Calculated properties

Task: estimate the DD-r2SCANH with spin-orbit coupling result for Cs2Be2(SO4)3 (space group Cm).
Answer: theoretical band gap 9.3 eV

Q: What does r2SCAN+U give for K1 O6 U2 (space group P4/nmm)?
A: The density is 6.69 g/cm^3 and the E_hull (compound itself excluded from the hull) is 32 meV atom⁻¹.

Q: What does r2SCAN meta-GGA give for Co2 K1 S1 Se1 (space group I4mm)?
A: The volume per atom is 20 Å^3/atom.

Experiment gives CaSn2F6 (P-1) a volume of 16.73 Å³/atom (diffraction).
Q: What does DFT (PBE) give for CaSn2F6 (space group Pnnm)?
A: The volume per atom is 26 Å^3/atom.